According to r2SCAN+rVV10, PbSr₃O₄ (No. 221) has a cell volume per atom of 17 Å^3/atom.
Experiment gives ZrBr (R-3m) a volume of 24.86 Å³/atom (diffraction). According to vdW-DF3-opt2, zirconium monobromide (No. 166) has a cell volume per atom of 25 Å^3/atom.
At the r2SCAN+rVV10 level, LiCsS (No. 129) shows a cell volume per atom of 25 Å^3/atom.
At the r2SCAN+rVV10 level, 1T-tantalum carbosulfide shows a cell volume per atom of 16 Å^3/atom.
At the DFT (r2SCAN) level, Ni₃PS₄ (No. 5) shows a cell volume per atom of 16 Å^3/atom.
According to DFT (r2SCAN), IrRhRu₄Li₂ (No. 156) has a cell volume per atom of 14 Å^3/atom.
At the DFT (r2SCAN) level, CaGa2GeO6 (P21/c) shows a cell volume per atom of 12 Å^3/atom.
At the r2SCAN+U level, CoNi₃O₄ (No. 166) shows a cell volume per atom of 9 Å^3/atom.
According to DFT (r2SCAN), Ti2C (Fd-3m) has a cell volume per atom of 13 Å^3/atom.
According to r2SCAN+D4, Cu2BrCl (P-4m2) has a cell volume per atom of 21 Å^3/atom.
At the DFT (r2SCAN) level, WKSbO₆ (No. 46) shows a cell volume per atom of 15 Å^3/atom.
At the DFT (PBE) level, Ca₃TlF₄ (No. 123) shows a cell volume per atom of 19 Å^3/atom.
At the DFT (r2SCAN) level, sodium bismuth sulfide (No. 227) shows a cell volume per atom of 24 Å^3/atom.
According to DFT (LDA), CuThLiP₂ (No. 156) has a cell volume per atom of 18 Å^3/atom.
According to hybrid DFT (HSE06), GaCuSi₂As₄ (No. 82) has a cell volume per atom of 21 Å^3/atom.
At the hybrid DFT (HSE06) level, GaGeSbO₆ (No. 102) shows a cell volume per atom of 10 Å^3/atom.
According to DFT (r2SCAN), Ca3P (Pnma) has a cell volume per atom of 31 Å^3/atom.
At the r2SCAN+rVV10 level, AuRbCl₂ (No. 140) shows a cell volume per atom of 29 Å^3/atom.
According to hybrid DFT (HSE06), Bi₃AgO₄I₂ (No. 38) has a cell volume per atom of 21 Å^3/atom.
Experimentally, Lu2O3 (I213) has a volume of 13.94 Å³/atom (diffraction). According to DFT (r2SCAN), lutetium oxide (No. 167) has a cell volume per atom of 14 Å^3/atom.
According to DFT (r2SCAN), CdLiSb (No. 216) has a cell volume per atom of 22 Å^3/atom.
At the r2SCAN+D4 level, ZnTiH2Se4 (P-1) shows a cell volume per atom of 21 Å^3/atom.
At the vdW-DF-cx level, Au₃AgBr₄ (No. 16) shows a cell volume per atom of 26 Å^3/atom.
According to r2SCAN+rVV10, CdHo₂Sb₄ (No. 115) has a cell volume per atom of 27 Å^3/atom.
At the DFT (r2SCAN) level, LiSe (No. 194) shows a cell volume per atom of 19 Å^3/atom.
According to DFT (r2SCAN), ordered Zn₂NBr₀.₅Cl₀.₅ (No. 4) has a cell volume per atom of 17 Å^3/atom.
In the lab, LiZnN (F-43m) shows a volume of 9.67 Å³/atom (diffraction). According to DFT (r2SCAN), lithium zinc nitride (No. 216) has a cell volume per atom of 10 Å^3/atom.
According to r2SCAN+rVV10, GaNiTiLi (No. 216) has a cell volume per atom of 12 Å^3/atom.
At the DFT (r2SCAN) level, ULiSiO₅ (No. 14) shows a cell volume per atom of 14 Å^3/atom.
In the lab, PbO (P4/nmm) shows a volume of 19.63 Å³/atom (78 K, diffraction). At the DFT (r2SCAN) level, PbO (Ibam) shows a cell volume per atom of 21 Å^3/atom.
At the DFT (r2SCAN) level, SrCuP (P63/mmc) shows a cell volume per atom of 21 Å^3/atom.
According to DFT (r2SCAN), Ti3Ru4Sb (Im-3m) has a cell volume per atom of 15 Å^3/atom.